Simulation summary

compound; space group; case; functional; calculated bandgap energy [eV]; experimental value
WMoS2Te2; Cm; sheet, 1 layer; r²SCAN+D3(BJ); 1.2; -
geikielite (MgTiO3); R-3; (0001) surface, 4.7 Å film; HSEsol; 3.4; bulk MgTiO3 (geikielite, R-3): band gap = 3.7 eV
BP (boron monophosphide); P6₃/mmc; 2D sheet, number of layers: 2; hybrid DFT (HSE06); 0.9; bulk BP (F-43m): band gap = 2.0 eV (300 K)
BiPO₄ (bismuth orthophosphate); Cmcm; (1 0 0) slab, 10.5 Å thick layer; HSE06@PBE; 4.7; bulk BiPO4 (P21/c): band gap = 3.87 eV (powder, diffuse reflectance)
Cu₂NiSn; Cmcm; -; RPBE; 0.0; -
hexagonal close-packed strontium; -; -; DFT-PBEsol; 0.0; Sr (phase not stated): band gap = 0 eV (metallic, no gap)
AlV2Re; Fm-3m; -; DFT-PBE; 0.0; -
Td-tungsten(IV) telluride; -; 2D sheet, number of layers: 2; optB88-vdW; 0.0; WTe2 (Pmn21): band gap = 0.07 eV (nanostructure, 1 layer, micro-focus laser ARPES at 30-40 K)
spinel cadmium aluminum oxide; -; -; PBE0@PBE; 5.1; -
CsGaS2-mC16; C2/c; (001) surface, 8.3 Å film; DFT-PBE; 2.6; -
ordered Hf₀.₇₅Zr₀.₂₅PtGe; P4̄3m; -; HSEsol; 1.6; -
ordered Hf₀.₅Zr₀.₅C; P4/mmm; (1 1 0) slab, 9.4 Å thick layer; DFT-PBE; 0.0; -
alpha-quartz germanium(IV) oxide; P3₂21; -; HSE06@PBE; 5.0; band gap = 6.6 eV (hexagonal, quartz type)